Calculations on Hf2TiSnTe2S6 (space group No. 6) with r2SCAN+D3(BJ) yield a volume per atom of 24.5 Å3/atom.
With DFT-r2SCAN, we obtain for Ru substituting for Fe in FeIr3 (space group Pm-3m) (1 in 8) an a-axis length of 3.815 Å, an average nearest-neighbor distance at the 12-coordinate dopant site of 2.689 Å and a relative change in volume per atom of 0.315 %.
With N12, we obtain for neutral Au_i in Ca3Au4Zn2In2 (space group No. 164) (33-atom simulation cell) a near-Fermi-level density of states (DOS, window half-width ≈ 0.4 eV) of 0.441 states/eV per atom.
With DFT-PBEsol, we obtain for RbSb(0 0 1) surface (space group No. 19) (d_slab = 12.7 Å) an EA of 1.47 eV.
Calculations on MgMnCr4Se8 (space group No. 119) with evGW@r2SCAN yield a computed largest gap near EF of 2.165 eV and a computed energy gap between occupied and unoccupied states of 2.165 eV.
With DFT-r2SCAN, we obtain for SnPtS2Te2 (space group Imm2) an a-axis length of 7.662 Å, a b-axis length of 7.843 Å, a unit-cell parameter c of 10.65 Å, a density of 6.569 g/cm³, a mean nearest-neighbour distance of 2.560 Å and an average distance from Pt to its 6 nearest neighbors of 2.572 Å.
With PET-MAD-S 1.6 (machine-learned potential), we obtain for MgPb3S2Se2(11-20) surface (space group No. 160) (d_slab = 4.1 Å) a surface energy γ of 0.21 J/m².
Calculations on Rb5AgAs2(11-20) surface (space group No. 166) (d_slab = 8.9 Å) with DFT-r2SCAN yield an ionization energy of 2.41 eV.
With DFT-HSE06, we obtain for Sr2RuCuZn6 (space group C2/m) a computed band-gap energy of 0.00 eV.
Calculations on S_Se (next to 1 Al and 2 In) in CuIn4AlSe8 (space group No. 111) (6.25% S-doped) with DFT-HSE06 yield an a-axis length of 5.831 Å, a unit-cell parameter c of 11.33 Å, an average nearest-neighbor distance at the 3-coordinate dopant site of 2.464 Å and a relative change in volume per atom of -0.717 %.
With DFT-HSE06, we obtain for Co substituting for Bi in Bi4Si3O12 (space group I-43d) (1 in 8) (remark: doubtful) a computed largest gap near EF of 2.493 eV. Experiment gives undoped Bi4Si3O12 (I-43d) an optical gap of 4.35 eV (single crystal, transmission cut-off wavelength).
Calculations on Si substituting for Ga (7-fold site) in Ba4Ga2O (space group P21/m) (1 in 8) with r2SCAN+SOC yield a near-Fermi-level density of states (DOS, window half-width ≈ 0.4 eV) of 0.681 states/eV per atom.
Calculations on LuHOSe(0 1 0) surface (space group No. 11) (d_slab = 7.8 Å) with AM05 (remark: doubtful: it includes the strain energy of another functional's geometry) yield a surface energy γ of 0.71 J/m².
Calculations on a neutral S vacancy (site 2 of 5) in Mo3VS5Se3 (space group P3m1) (36-atom cell) with DFT (LDA) yield a near-Fermi-level density of states (DOS, window half-width ≈ 0.4 eV) of 0.253 states/eV per atom, a spin polarization near the Fermi level of -6.17 %, a net μ_spin per cell of 1.946 μB and a largest local spin magnetic moment μ_spin of 0.733 μB.
Calculations on Hg3Zn2SeTe4 (space group No. 44) with DFT (LDA) (remark: doubtful: it includes the strain energy of another functional's geometry) yield an E_f of -0.25 eV/atom.
Calculations on FeCo4Pd3Pt3Cu (space group No. 6) with EAM (force field) yield an incompressibility of 209 GPa.
With DFT-HSE06, we obtain for Ca2Ir3Si (space group No. 166) a near-Fermi-level density of states (DOS, window half-width ≈ 0.4 eV) of 0.409 states/eV per atom.
With DFT-HSE06, we obtain for barium platinate (space group No. 186) a volume per atom of 15.7 Å3/atom.
With PBEsol+DMFT, we obtain for CuAuO2 (space group P63/mmc) a computed band-gap energy of 0.00 eV.
With DFT-r2SCAN, we obtain for Cu_Mo in Chevrel-phase Mo3Te4 (on 1 of 12 sublattice sites) a substitutional energy of 1.26 eV.
Calculations on InGaAl3Sb5(0 1 0) surface (space group No. 44) (d_slab = 4.4 Å) with DFT (LDA) (remark: doubtful: it includes the strain energy of another functional's geometry) yield a surface energy γ of 0.56 J/m².
With DD-RSH-CAM, we obtain for BaZrWN4 (space group No. 11) a computed largest gap near EF of 3.305 eV and a computed energy gap between occupied and unoccupied states of 3.305 eV.
Calculations on Y5Ru4Ni(1 1 0) surface (space group No. 123) (d_slab = 9.5 Å) with r2SCAN+rVV10 yield a workfunction of 3.66 eV.
Calculations on Na2ScSbS4 (space group No. 10) with BLYP yield a volume per atom of 23.3 Å3/atom.